MACE-MPA-0 (machine-learned potential) run on B2 YZn finished: modulus of rigidity (Hill average) = 31.19 GPa, aggregate Young's modulus Y (VRH) = 79.11 GPa, stiffness matrix element C11 = 83.08 GPa, stiffness matrix element C12 = 43.72 GPa, stiffness matrix element C44 = 42.48 GPa, Hill-averaged Poisson ratio = 0.268; vs experiment: C11 = 94 GPa, C12 = 46.5 GPa (single crystal, single-crystal measurement), C44 = 47.3 GPa (single crystal, single-crystal measurement)
GGA-PBE run on cubic lead zirconate (space group #221) finished: modulus of rigidity (Hill average) = 78.79 GPa, aggregate Young's modulus Y (VRH) = 202.5 GPa, stiffness matrix element C11 = 295.4 GPa, stiffness matrix element C12 = 87.78 GPa, stiffness matrix element C44 = 65.45 GPa; vs experiment: C11 = 180 GPa (cubic perovskite, single crystal, paraelectric phase, just above Tc, slightly clamped, Brillouin light scattering), C44 = 62.6 GPa (cubic perovskite, single crystal, paraelectric phase, close to the antiferroelectric transition temperature, Brillouin light scattering)
GGA-PBE run on KAuSeO6 (space group P312) finished: modulus of rigidity (Hill average) = 26.50 GPa, aggregate Young's modulus Y (VRH) = 68.23 GPa, stiffness matrix element C11 = 160.6 GPa, stiffness matrix element C12 = 70.96 GPa, stiffness matrix element C13 = 18.88 GPa
rigid-ion Morse (force field) run on ZnMgO2 (space group #156) finished: modulus of rigidity (Hill average) = 34.36 GPa, aggregate Young's modulus Y (VRH) = 94.92 GPa, ΔE relative to Pmn21 = -26.81 meV/atom
MACE-MPA-0 (machine-learned potential) run on Cu6VZr (space group #25) finished: modulus of rigidity (Hill average) = 44.82 GPa, aggregate Young's modulus Y (VRH) = 120.8 GPa
SevenNet-0 (machine-learned potential) run on zinc-blende ZnTe finished: modulus of rigidity (Hill average) = 15.70 GPa, aggregate Young's modulus Y (VRH) = 41.96 GPa, stiffness matrix element C11 = 55.94 GPa, stiffness matrix element C12 = 36.15 GPa, stiffness matrix element C44 = 21.40 GPa, Hill-averaged Poisson ratio = 0.336; vs experiment: shear modulus = 23.5 GPa, Young's modulus = 61.1 GPa, C11 = 71.34 GPa (cubic, single crystal, 298 K), C12 = 40.8 GPa (zincblende, 298 K), C44 = 31.15 GPa (cubic, single crystal, 298 K), Poisson's ratio = 0.31
GGA-PBEsol run on Ag2KCl3 (space group #71) finished: modulus of rigidity (Hill average) = 6.68 GPa, aggregate Young's modulus Y (VRH) = 18.85 GPa, Hill-averaged Poisson ratio = 0.411, longitudinal sound velocity vl (polycrystalline) = 3.188 km s⁻¹, aggregate shear-wave velocity VS = 1.240 km s⁻¹
rev-vdW-DF2 run on diamond-cubic germanium (space group #227) finished: modulus of rigidity (Hill average) = 44.70 GPa, aggregate Young's modulus Y (VRH) = 107.9 GPa; vs experiment: shear modulus = 52 GPa (300 K, sqrt(C44(C11-C12)/2) from single-crystal constants), Young's modulus = 136 GPa (diamond, isotropic polycrystal average)
GGA-PBEsol run on Bi2Mg2Ca (space group #164) finished: modulus of rigidity (Hill average) = 23.97 GPa, aggregate Young's modulus Y (VRH) = 59.47 GPa, stiffness matrix element C11 = 72.59 GPa, stiffness matrix element C12 = 26.39 GPa, stiffness matrix element C13 = 21.39 GPa
PET-OMat-S (machine-learned potential) run on RuVSi (space group #189) finished: modulus of rigidity (Hill average) = 81.41 GPa, aggregate Young's modulus Y (VRH) = 215.7 GPa, stiffness matrix element C11 = 334.8 GPa, stiffness matrix element C12 = 149.1 GPa, stiffness matrix element C13 = 163.6 GPa, stiffness matrix element C33 = 244.7 GPa
SevenNet-0 (machine-learned potential) run on Sc3InO6 (space group #6) finished: modulus of rigidity (Hill average) = 45.01 GPa, aggregate Young's modulus Y (VRH) = 122.8 GPa, Hill-averaged Poisson ratio = 0.364, longitudinal sound velocity vl (polycrystalline) = 6.885 km s⁻¹, aggregate shear-wave velocity VS = 3.180 km s⁻¹, ΘD (elastic) = 454.8 K
AM05 run on rock-salt tin selenide (space group #225) finished: modulus of rigidity (Hill average) = 32.28 GPa, aggregate Young's modulus Y (VRH) = 80.86 GPa, stiffness matrix element C11 = 143.1 GPa, stiffness matrix element C12 = 10.16 GPa, stiffness matrix element C44 = 18.98 GPa, Hill-averaged Poisson ratio = 0.253; vs experiment: SnSe (Pnma): Poisson's ratio = 0.37 (ultrasonic pulse echo); SnSe (α, Pnma): shear modulus = 16 GPa, Young's modulus = 39 GPa
PET-OMAD-S (machine-learned potential) run on TaTiSiGe (space group #25) finished: modulus of rigidity (Hill average) = 66.79 GPa, aggregate Young's modulus Y (VRH) = 174.5 GPa
PET-OMat-S (machine-learned potential) run on FeGeSi (space group #65) finished: modulus of rigidity (Hill average) = 80.40 GPa, aggregate Young's modulus Y (VRH) = 202.5 GPa
GGA-PBEsol run on Sr4Te3Se (space group Pm-3m) finished: modulus of rigidity (Hill average) = 23.14 GPa, aggregate Young's modulus Y (VRH) = 57.54 GPa, stiffness matrix element C11 = 89.95 GPa, stiffness matrix element C12 = 11.12 GPa, stiffness matrix element C44 = 15.95 GPa
PET-OMat-S (machine-learned potential) run on Ni4CoNb3Si4 (space group #6) finished: modulus of rigidity (Hill average) = 85.08 GPa, aggregate Young's modulus Y (VRH) = 222.9 GPa, Hill-averaged Poisson ratio = 0.310, longitudinal sound velocity vl (polycrystalline) = 6.529 km s⁻¹, aggregate shear-wave velocity VS = 3.426 km s⁻¹, ΘD (elastic) = 484.3 K